DFT results

rock salt rubidium chloride (Fm-3m)
functional: PET-OMAD-S (machine-learned potential)
volume per atom: 35.0 Å3/atom
experiment: volume = 35.60 Å³/atom (diffraction)

NiAs-type nickel(II) telluride
functional: PET-OMat-S (machine-learned potential)
volume per atom: 18.4 Å3/atom
experiment: volume = 18.15 Å³/atom (diffraction)